{"compound": "Ni9PtFe2", "space_group": "P4/mmm", "method": "DFT-PBE", "average volume per atom [Å^3/atom]": 11}
{"compound": "VHf2CN2", "space_group": "P3m1", "method": "DFT-PBE", "near-Fermi-level density of states (DOS, window half-width ≈ 0.2 eV) [states/eV per atom]": 0.392, "free-carrier plasma energy averaged over all directions [eV]": 4.262, "ab-plane unscreened plasma frequency [eV]": 4.725, "Drude plasma frequency for light polarized along c [eV]": 3.136, "product of resistivity and electron mean free path, averaged over directions [10⁻¹⁶ Ω m²]": 12.25, "product of resistivity and electron mean free path in the ab plane [10⁻¹⁶ Ω m²]": 9.801}
{"compound": "Sn2CdMgO6", "space_group": "R3", "system": "+4.5% uniaxial deformation along [0001]", "method": "DFT-r2SCAN", "theoretical minimum direct band gap [eV]": 2.435}
{"compound": "Sb2Te3", "system": "sheet", "method": "PET-OMAD-S+D3(BJ) (machine-learned potential)", "lowest q = 0 optical phonon frequency ν_opt (minus sign if imaginary) [cm⁻¹]": 46.51}
{"compound": "HfCl4", "space_group": "P2/c", "system": "+1.5% biaxial strain in the (001) plane", "method": "DFT (LDA)", "average volume per atom [Å^3/atom]": 25, "measured": "unstrained HfCl4 (P2/c): volume = 27.35 Å³/atom (diffraction)"}
{"compound": "VGe2Sb", "space_group": "R3m", "system": "+3.6% biaxial strain parallel to (0001)", "method": "DFT-PBEsol", "strain component in the direction normal to (0001) [%]": -2.335}
{"compound": "NiCoFe2", "space_group": "Pmmm", "system": "+0.5% uniaxial deformation along [010]", "method": "DFT (LDA)", "remark": "doubtful", "average volume per atom [Å^3/atom]": 10}
{"compound": "stishovite (SiO2)", "space_group": "P42/mnm", "system": "+3% uniaxial strain along [100]", "method": "PET-OMat-S (machine-learned potential)", "average volume per atom [Å^3/atom]": 8, "measured": "unstrained SiO2 (P42/mnm): volume = 7.75 Å³/atom (diffraction)"}